First-principles data

Crystal & Space group & System & expt. & Method & Remark & Result \\
\hline
Al5P3As2 & C2 & - & - & DFT (LDA) & - & harmonic mean of the directional hole effective masses 0.305 m0 \\
TaRh2Al & P4/mmm & [110] axis strained uniaxially by -2% & - & BEEF-vdW & - & near-Fermi-level density of states (DOS, window half-width ≈ 0.2 eV) 0.522 states/eV per atom; average vF 5.756 10⁵ m/s; ΔE vs. the undeformed cell 4.144 meV atom⁻¹; uniaxial stress (tension positive) -4.343 GPa \\
Al5N3PAs & R3m & - & - & DFT-r2SCAN & - & heat of formation -0.87 eV/atom \\
HfRuIn5 & P4/mmm & - & - & PET-OMat-S (machine-learned potential) & - & mean atomic volume 22.1 Å³/atom \\
FePt2Co & Pmmm & - & - & DFT-HSE06 & - & heat of formation -0.55 eV/atom \\
Sn5Pb3Si2 & Imm2 & -4.5% biaxial strain in the (010) plane, other dimensions held & - & DFT-r2SCAN & - & near-Fermi-level density of states (DOS, window half-width ≈ 0.2 eV) 0.105 states/eV per atom; ΔE vs. the undeformed cell 47.63 meV atom⁻¹; mean in-plane stress (negative in compression) -5.509 GPa \\
LiBi4Ta3O14 & C2/c & - & static permittivity 65.1 (polycrystal, 97.6% dense, microwave TE01δ dielectric resonator) & DFT-PBEsol & - & static k value 72.9 \\
Ti2CoIrGe2 & Pmc21 & - & - & mBEEF & - & heat of formation -0.73 eV/atom \\
In6WO12 & R-3 & +1.2% uniaxial strain along [0001] & - & TPSS & - & electron effective mass 0.23 m0 \\
NaBa4Ta3O12 & Im-3m & - & - & r²SCAN+rVV10 & - & heat of formation -3.24 eV/atom \\
Na4UO5 & I4/m & +0.75% uniaxial strain along [001] & unstrained Na4UO5 (I4/m): a = 7.549, c = 4.637 Å (300 K, powder X-ray diffraction) & DFT-r2SCAN & - & lattice parameter along the a axis 7.467 Å; lattice constant c 4.667 Å; D_calc 5.233 g/cm3; average nearest-neighbor distance 2.176 Å; minimum first-shell coordination distance d_min of O 2.020 Å; maximum first-shell O–neighbour separation r_max 2.378 Å \\
MgLaNi2Ga2 & P-3m1 & biaxial ε∥ = +1.6%, (0001) plane & - & DFT-PBEsol & - & near-Fermi-level density of states (DOS, window half-width ≈ 0.2 eV) 0.646 states/eV per atom; ΔE vs. the undeformed cell 5.089 meV atom⁻¹; mean in-plane stress (negative in compression) 3.107 GPa \\
Ga6AlPSb6 & Imm2 & biaxial ε∥ = -2%, (001) plane & - & PET-OMat-S (machine-learned potential) & - & ΔE vs. the undeformed cell 5.977 meV atom⁻¹; mean in-plane stress (negative in compression) -1.723 GPa \\
C15 PuPt2 & - & - & - & WC & - & spin polarisation of the electronic states near the Fermi level 85.69 %; largest local magnetic moment (spin contribution) 4.916 Bohr magnetons \\
Pt4S5Te3 & Pm & +1.5% shear strain between [100] and [010] & - & DFT (LDA) & - & near-Fermi-level density of states (DOS, window half-width ≈ 0.4 eV) 0.296 states/eV per atom \\
HfRu4Ge3 & Pmmm & - & - & PBEsol+SOC & doubtful: it includes the strain energy of another functional's geometry & heat of formation -0.43 eV/atom \\
NaMgAsI6 & P312 & - & - & MN15-L & - & harmonic mean of the directional hole effective masses 1.264 m0 \\
Ru3AlCo3 & R3m & [0001] axis strained uniaxially by -2.4% & - & DFT-r2SCAN & not the ground state; doubtful & mean atomic volume 12.7 Å³/atom \\
BaIn6Sn2 & P4/mmm & - & - & DFT-HSE06 & - & calculated Eg 0.00 eV \\
Ca2PdH4 & I4/mmm & - & - & DFT-r2SCAN & - & B0 50 GPa \\
C10H10FeN4O10 & P-1 & at p = 4.5 GPa & C10H10FeN4O10 (P-1) at ambient pressure: volume 10.39 Å³/atom (298 K, diffraction) & rVV10 & - & mean atomic volume 8.4 Å³/atom \\
Mn3HgS4 & Pmm2 & - & - & DFT-r2SCAN & not the ground state & heat of formation -0.84 eV/atom \\
Sr3Pd & P6322 & - & - & DFT-PBEsol & doubtful: the average over energy may be far from the value at the Fermi level itself, and can even change the other way & near-Fermi-level density of states (DOS, window half-width ≈ 0.2 eV) 0.504 states/eV per atom \\
Cu9In4 & P-43m & - & - & DFT-PBEsol & - & calculated Eg 0.00 eV \\